DFT results

| formula | space group | case | theory | remark | volume [Å³ per atom] | experiment |
|---|---|---|---|---|---|---|
| anticotunnite dimagnesium germanide | - | -1.6% biaxial strain parallel to (001) | r2SCAN meta-GGA | - | 19.3 | - |
| RhCo7 | P-6m2 | +1.2% biaxial strain in the (11-20) plane | PET-OMat-S (machine-learned potential) | - | 11.5 | - |
| SnVS₂Se₂ | P3̄m1 | - | r2SCAN+rVV10 | - | 22.0 | - |
| GaBiCa₂S₅ | Cmc2₁ | at 6 GPa | DFT (PBEsol) | - | 20.0 | - |
| Al4Te2SeS | R3m | - | PET-OMAD-S+D3(BJ) (machine-learned potential) | - | 25.1 | - |
| α-niobium(IV) oxide | I4₁/a | - | DFT (PBEsol) | - | 11.6 | volume 11.71 Å³/atom (diffraction) |
| Zr (zirconium) | Fm3̄m | - | AM05 | - | 22.3 | Zr (Im-3m): volume 23.72 Å³/atom (diffraction) |
| SrMg2Ti2O7 | P1 | Cm order with 67% unlike pairs | r2SCAN meta-GGA | - | 11.3 | - |
| Ti₃Ge | Pm3̄n | - | SG4 | - | 15.5 | - |
| MnPdCa | Imma | - | SevenNet-0 (machine-learned potential) | not the ground state | 19.9 | - |
| MnSTe | F-43m | - | DFT (PBEsol) | - | 18.4 | - |
| ordered Rb₀.₂₅K₀.₇₅GaH | Pm | - | DFT (PBEsol) | - | 21.8 | - |